Calculated properties

r²SCAN gives Y4AgSe3 (yttrium silver selenide) (R-3m) a density of 5.91 g/cm³, an energy above competing phases of 35 meV/atom, a cohesive energy of 4.93 eV/atom and a states at Fermi level of 0.42 per eV per atom. HSE06+D3 predicts that zinc-blende mercury(II) telluride has a volume of 33.5 Å³/atom. As measured, HgTe (F-43m) has a volume of 34.01 Å³/atom (diffraction).